When RbLiMoO$_{4}$ (Cc, monoclinic) is calculated with r2SCAN meta-GGA, the D$_{calc}$ is 3.25 g/cm3, the energy relative to competing phases is -13 meV per atom and the cohesive energy E$_{c}$ is 5.07 eV atom⁻¹.
When CaAl$_{2}$SiN$_{4}$ (I$\bar{4}$2m, tetragonal) is calculated with r2SCAN meta-GGA, the clamped-ion permittivity ε$_{∞}$ computed with the r2SCAN functional is 4.67.
We ran fully quasi-harmonic phonons in HSE06 (with r2SCAN's k-mesh correction) on ZnAs (Pbca) and found that its directionally averaged coefficient of linear thermal expansion at 300 K from HSE06 within the full quasiharmonic approximation is 12.2 ppm/K.
When α-SnSe (Pnma) is calculated with r2SCAN+rVV10, the B$_{0}$ is 30 GPa. Experimentally, it has a bulk modulus of 31 GPa (isothermal).
When columbite CuNb$_{2}$O$_{6}$ is calculated with r2SCAN+U (remark: without scattering by spins), the BTE-calculated LTC along the a axis at 300 K using r2SCAN+U is 3.35 W/m·K, the b-axis lattice thermal conductivity κ$_{l}$ at T = 300 K from Boltzmann transport theory at the r²SCAN+U level is 5.11 W/m·K, the c-axis lattice thermal conductivity at 300 K from the Boltzmann transport equation with r2SCAN+U is 4.96 W/m·K, the maximum directional κ$_{L}$ at 300 K from the r2SCAN+U phonon Boltzmann transport equation is 5.11 W/m·K and the average κ$_{L}$ at 300 K without isotope scattering (r2SCAN+U, phonon BTE) is 4.51 W/m·K.
We ran r2SCAN with independent particles and r2SCANh's gap on Cu$_{2}$HgGeSeS$_{3}$ (Cm, monoclinic) (gap: own, wavelength: 589, thickness: 500) and found that its difference in optical absorption threshold between polarizations is 0.04 eV, its α(589 nm) is 11.76 per μm, its maximum theoretical power conversion efficiency (PCE) of a solar absorber layer 500 nm thick is 27.0 % and its IPA optical dielectric constant is 9.33.
When PdSi (P2$_{1}$3, cubic) is calculated with r2SCAN with the coupling to phonons, the electronic heat capacity coefficient calculated with r2SCAN, after any correction for spin-orbit interaction is 1.30 mJ/(mol K²).
We ran G₀W₀@HSE06 on BeCdGe$_{2}$As$_{4}$ (I$\bar{4}$2m, tetragonal) (start: HSE06) and found that its minimum direct energy gap E$_{g}$ from HSE06-based G₀W₀ is 0.48 eV and its minimum direct gap minus fundamental gap (G0W0 on HSE06) is 0.11 eV.
When V$_{2}$B (I4/mcm, tetragonal) is calculated with r2SCAN meta-GGA, the calculated E$_{gap}$ is 0.00 eV.
When NaCrW$_{2}$O$_{8}$ (P2/c, monoclinic) is calculated with r2SCAN+U, the enthalpy of formation is -2.28 eV atom⁻¹.
We ran HSE06 hybrid DFT on YGaTeO$_{6}$ (P$\bar{3}$1c, trigonal) and found that its calculated smallest valence-to-conduction band separation at the same k-point is 5.52 eV, its D$_{calc}$ is 5.78 g/cm3 and its energy relative to competing phases is -23 meV per atom.
We ran HSE06 hybrid DFT on Ca$_{5}$Ga$_{6}$O$_{14}$ (Cmc2$_{1}$, orthorhombic) and found that its calculated smallest valence-to-conduction band separation at the same k-point is 4.90 eV, its D$_{calc}$ is 4.10 g/cm3 and its energy relative to competing phases is -2 meV per atom.
We ran r2SCAN meta-GGA on the (11$\bar{2}$2) surface of Zr$_{5}$GaSn$_{3}$ (P6$_{3}$/mcm, hexagonal) and found that its work function Φ is 3.97 eV.
When W$_{2}$B (I4/mcm, tetragonal) is calculated with r2SCAN meta-GGA, the enthalpy of formation is -0.27 eV atom⁻¹. Experimentally, W2B (I4/mcm) has a formation enthalpy of -65.3 kJ/mol (tetragonal C16 CuAl2-type, 298 K).
When Th$_{3}$N$_{4}$ (R$\bar{3}$m, rhombohedral) is calculated with Boltzmann equation in r2SCAN, the wave-like tunneling fraction of the lattice thermal conductivity at 300 K from the Boltzmann transport equation with r2SCAN is 6.00 %, the r2SCAN Boltzmann-transport lattice thermal conductivity anisotropy (highest/lowest direction) at 300 K is 1.30, the lattice thermal conductivity along the least conductive direction at 300 K (BTE, r2SCAN) is 4.57 W/m·K, the r2SCAN average phonon linewidth-to-frequency ratio at 300 K is 3.3 % and the mean phonon thermal conductivity at 300 K calculated with the r2SCAN functional is 5.49 W/m·K.
We ran r2SCAN+rVV10 on In$_{3}$Te (R$\bar{3}$m, rhombohedral) and found that its enthalpy of formation is -0.17 eV atom⁻¹.
When CuZnGa4 (I4/mcm) is calculated with r2SCAN meta-GGA, the spin polarization P of the electric current (P < 0 for minority spin) is 0.00 %, the smallest principal value of the plasma frequency tensor is 6.26 eV, the ħω_p (largest principal component) is 7.62 eV, the ρλ product is 12.4 10⁻¹⁶ Ω m², the ρλ along the best axis is 10.4 10⁻¹⁶ Ω m² and the resistivity times electron mean free path along the axis where the product is largest is 13.8 10⁻¹⁶ Ω m².
We ran r2SCAN meta-GGA on Mg$_{7}$Au$_{2}$Sn (R$\bar{3}$m, rhombohedral) and found that its B$_{0}$ is 43 GPa.
When the (103) surface of TaAs (I41md) is calculated with r2SCAN meta-GGA, the surface energy γ is 1.86 J/m2.
When La3ZnRhS7 (P63) is calculated with HSE06 hybrid DFT, the calculated smallest valence-to-conduction band separation at the same k-point is 1.97 eV.
We ran DFT (PBEsol) on beta-Nb$_{2}$N and found that its enthalpy of formation is -1.07 eV atom⁻¹. When it is measured, the formation enthalpy is -255.6 kJ/mol, or -0.8832 eV/atom (298.15 K, combustion bomb calorimetry).
We ran Boltzmann equation in r2SCAN, with H's mass set to 16 on the scandium manganese hydride Sc2MnH6 (Fm-3m) (temperature: 300, mass of: H, mass: 16.0) and found that its average phonon linewidth-to-frequency ratio at 300 K from the r2SCAN Boltzmann transport equation with the mass of one element modified is 3.90 %, its relative coherence contribution to the lattice thermal conductivity at 300 K (BTE, r2SCAN, one element's mass changed) is 10.00 %, its four-phonon contribution to the total scattering rate of heat-carrying phonons at 300 K with one element's mass modified (BTE, r2SCAN) is 26.0 % and its κ-weighted median phonon MFP at 300 K with mass substitution on one element (Boltzmann transport, r2SCAN meta-GGA) is 7.4 nm.
When Rb$_{2}$WO$_{4}$ (C2/m, monoclinic) is calculated with DD-RSH-CAM with spin-orbit coupling, the calculated E$_{gap}$ is 8.74 eV.
When La4As3S (Cmmm) (gap: HSE06) is calculated with r2SCAN, with independent particles, the thickness giving an optical density (OD) of 3 at a wavelength of 193 nm is 49 nm, the film RI at 193 nm is 2.09 and the k (film, λ = 193 nm) is 2.13.
When AgCuHgGeTe$_{4}$ (I$\bar{4}$, tetragonal) is calculated with r2SCAN meta-GGA, the B$_{0}$ is 47 GPa.
When CrPtAl (P63/mmc) is calculated with r2SCAN+DMFT at 600 K with a fixed double counting, paramagnetic, with an assumed rate for phonons, the ρ(T = 600 K) calculated within DMFT is 107 micro-ohm cm and the Seebeck coefficient S at T = 600 K from dynamical mean-field theory is 2.3 μV K⁻¹.
When the (100) surface of AcSiSe3 (P21/c) is calculated with r2SCAN+D4, the surface energy γ is 0.52 J/m2.
When TiV$_{2}$O$_{6}$ (Cm, monoclinic) is calculated with r2SCAN+U, the calculated E$_{gap}$ is 1.10 eV.
When Cu2HgSiSeS3 (Cm) is calculated with Boltzmann equation in r2SCAN, the wave-like tunneling fraction of the lattice thermal conductivity at 300 K from the Boltzmann transport equation with r2SCAN is 8.33 %, the r2SCAN Boltzmann-transport lattice thermal conductivity anisotropy (highest/lowest direction) at 300 K is 1.92, the lattice thermal conductivity along the least conductive direction at 300 K (BTE, r2SCAN) is 0.85 W/m·K, the r2SCAN average phonon linewidth-to-frequency ratio at 300 K is 4.2 % and the mean phonon thermal conductivity at 300 K calculated with the r2SCAN functional is 1.35 W/m·K.
We ran r2SCANh, of the electrons alone, at long wavelengths on β-NaFeO2-type LiInSe$_{2}$ and found that its refractive index anisotropy (Δn) is 0.043 and its n is 2.254. As measured, it has a refractive index of 2.5178 (single crystal, at 550 nm, middle principal value, as-grown crystal, n_Y).
We ran r2SCAN+U on CuAu$_{2}$RuO$_{4}$ (P2/m, monoclinic) and found that its magnetic moment is 0.12 μ_B/atom.
When P2S3 (P21/c) (temperature: 300, mass of: P, mass: 74.9) is calculated with Boltzmann equation in r2SCAN+rVV10, with P's mass set to 74.9, the average lattice thermal conductivity at 300 K (BTE, r2SCAN) with the atomic mass of one element changed is 4.17 W/m·K, the lattice thermal conductivity along the most conductive direction at 300 K (BTE, r2SCAN, atomic mass of one element changed) is 8.23 W/m·K, the lattice thermal conductivity along the least conductive direction at 300 K (BTE, r2SCAN, one element's atomic mass modified) is 0.86 W/m·K, the lattice thermal conductivity anisotropy κ$_{max}$/κ$_{min}$ at 300 K with one element's mass changed (BTE, r2SCAN) is 9.57, the isotopically pure average lattice thermal conductivity at 300 K (r2SCAN, BTE, one element's mass changed) is 4.19 W/m·K and the average phonon linewidth-to-frequency ratio at 300 K from the r2SCAN Boltzmann transport equation with the mass of one element modified is 1.08 %.